First-principles data

formula; symmetry; method; volume [Å3/atom]; experimental value
Ru2TiSi; Fm-3m; DFT-r2SCAN; 13; -
BaSrNCl; R-3m; r2SCAN+rVV10; 25; -
Co2Ni2Pt3; C2/m; DFT-r2SCAN; 13; -
Ni2Rh2IrPt2; C2/m; DFT-r2SCAN; 14; -
LaMg2Ga4; Immm; DFT-r2SCAN; 22; -
Ba3Sb2(PO4)4; C2/c; DFT-r2SCAN; 15; -
Ti5TaN6; C2/m; DFT-r2SCAN; 10; -
BaMg2Sn2O7; I4/mmm; DFT-r2SCAN; 12; -
LiVF4; P2/c; r2SCAN+U; 11; -
K2NaPO4; I-4; DFT-r2SCAN; 15; -
SrCrNiAs2; I-4m2; DFT-r2SCAN; 20; -
La3AuGeS7; P63; DFT-r2SCAN; 23; -
YPd6In; P4/mmm; DFT-r2SCAN; 17; -
Ba3Cu4Al2; C2/m; DFT-r2SCAN; 26; -
La2Mg12Ag7; P-6; DFT-r2SCAN; 22; -
Mo6Co7; R-3m; DFT-r2SCAN; 13; volume 12.90 Å³/atom (diffraction)